crystal & space group & system & functional & remark & result & observed \\
\hline
Si$_3$Ge & P-4m2 & - & GFN1-xTB (tight binding) & - & Voigt–Reuss–Hill shear modulus 42.60 GPa; aggregate Young's modulus Y (VRH) 108.7 GPa; c$_{11}$ 144.3 GPa; c$_{12}$ 38.47 GPa; c$_{13}$ 60.19 GPa; c$_{33}$ 122.0 GPa & - \\
Ga$_5$AlN$_6$ & P31m & (0001) in-plane biaxial strain of +3% & DFT-LDA & - & calculated bandgap energy 1.95 eV & - \\
Sr$_2$HgB$_2$O$_6$ & R-3m & - & r2SCAN meta-GGA & doubtful & m$_h$* (harmonic average over directions) 1.331 m0 & - \\
β-yttrium pyrosilicate & C2/m & (100) in-plane biaxial strain of +1.6% & DFT (PBE) & - & strain energy E$_s$ 3.842 meV per atom; mean in-plane stress (negative in compression) 3.095 GPa & - \\
Ga$_2$SeS & - & atomically thin sheet, in-plane ε$_{xx}$ = ε$_{yy}$ = +2% & DFT (PBEsol) & doubtful & electron affinity (EA) 4.28 eV & - \\
W$_2$GeSi$_3$ & C2/m & - & r2SCAN meta-GGA & - & near-Fermi-level density of states (DOS, window half-width ≈ 0.4 eV) 0.119 states/eV per atom & - \\
δ′-niobium mononitride & - & initial structure: NiAs type & r2SCAN meta-GGA & - & atomic volume 11.1 Å³ per atom & volume = 10.55 Å³/atom (diffraction) \\
CuZr & Pm-3m & - & DFT (PBEsol) & - & near-Fermi-level density of states (DOS, window half-width ≈ 0.2 eV) 1.344 states/eV per atom; mean carrier speed at the Fermi energy 3.070 10⁵ m/s & - \\
W$_2$Se$_3$S & Cm & +3% (100) biaxial strain, out-of-plane dimension fixed & optB88-vdW & doubtful & m$_e$* 0.47 m0 & - \\
iron(III) oxide (Fe$_2$O$_3$) & R-3c & +2% axial strain along [11-20] at fixed cross-section & DFT (PBE) & - & near-Fermi-level density of states (DOS, window half-width ≈ 0.2 eV) 0.783 states/eV per atom; spin polarization near the Fermi level -96.15 %; largest on-site spin moment 0.950 μ_B; strain energy E$_s$ 2.798 meV per atom; uniaxial stress (+ tensile, − compressive) 6.220 GPa & unstrained Fe2O3 (α, corundum, R-3c): ordered moment = 5 μB (for Fe, approximate, neutron diffraction) \\
Ba$_2$TiPbO$_6$ & Amm2 & (001) in-plane biaxial strain of +0.75% & MACE-MPA-0 (machine-learned potential) & - & atomic volume 15.4 Å³ per atom & - \\
Sr$_2$BiTaO$_6$ & I4/m & - & HSE06@PBE & - & calculated bandgap energy 3.78 eV & - \\
LaNi3B2 & P6/mmm & - & MACE-MPA-0 (machine-learned potential) & - & Voigt–Reuss–Hill shear modulus 84.37 GPa; aggregate Young's modulus Y (VRH) 218.7 GPa; c$_{11}$ 286.9 GPa; c$_{12}$ 86.35 GPa; c$_{13}$ 139.6 GPa; c$_{33}$ 317.9 GPa & - \\
tungsten mononitride (WN) & P6$_3$mc & initial structure: wurtzite & PET-OMAD-S (machine-learned potential) & - & heat of formation -0.24 eV atom⁻¹ & WN (δ, WC-type, P-6m2): formation enthalpy = -24.5 kJ/mol (298 K) \\
HfGeSi2O8 & I-4m2 & - & r2SCAN0 & - & calculated bandgap energy 3.98 eV & - \\
wurtzite magnesia & - & - & PW91 & - & m$_h$* (harmonic average over directions) 0.940 m0 & - \\
cupric fluoride (CuF$_2$) & - & atomically thin sheet, in-plane ε$_{xx}$ = ε$_{yy}$ = +1.2% & r2SCAN meta-GGA & - & net magnetization 0.33 μB per atom & - \\
MnFeAs & P-62m & +2% (0001) biaxial strain, out-of-plane dimension fixed & DFT (PBEsol) & - & near-Fermi-level density of states (DOS, window half-width ≈ 0.2 eV) 0.635 states/eV per atom; spin polarization near the Fermi level -49.85 %; largest on-site spin moment 3.020 μ_B & unstrained MnFeAs (P4/nmm): ordered moment = 3.6 μB (for Mn, neutron diffraction) \\
W$_2$MoS$_4$Se$_2$ & - & atomically thin sheet, in-plane ε$_{xx}$ = ε$_{yy}$ = +4% & GFN1-xTB (tight binding) & - & m$_e$* 0.43 m0 & - \\
Sr$_2$ZrSnO$_6$ & P4/mmm & - & DFT (PBE) & - & atomic volume 14.1 Å³ per atom & - \\
fluoroperovskite cesium calcium fluoride & - & - & PET-MAD-S 1.6 (machine-learned potential) & - & heat of formation -3.77 eV atom⁻¹ & - \\
Y$_2$RhZn & P4/mmm & (001) in-plane biaxial strain of -3% & DFT (PBE) & - & calculated bandgap energy 0.00 eV & - \\
PbSi$_3$C$_2$Ge$_2$ & Amm2 & - & DFT (PBE) & doubtful: it includes the strain energy of another functional's geometry & heat of formation 0.51 eV atom⁻¹ & - \\
orthorhombic sodium fluoroborate & - & strained +1.2% in shear between [010] and [001] & MACE-MPA-0 (machine-learned potential) & - & strain energy E$_s$ 0.061 meV per atom; σ$_{shear}$ 0.129 GPa & - \\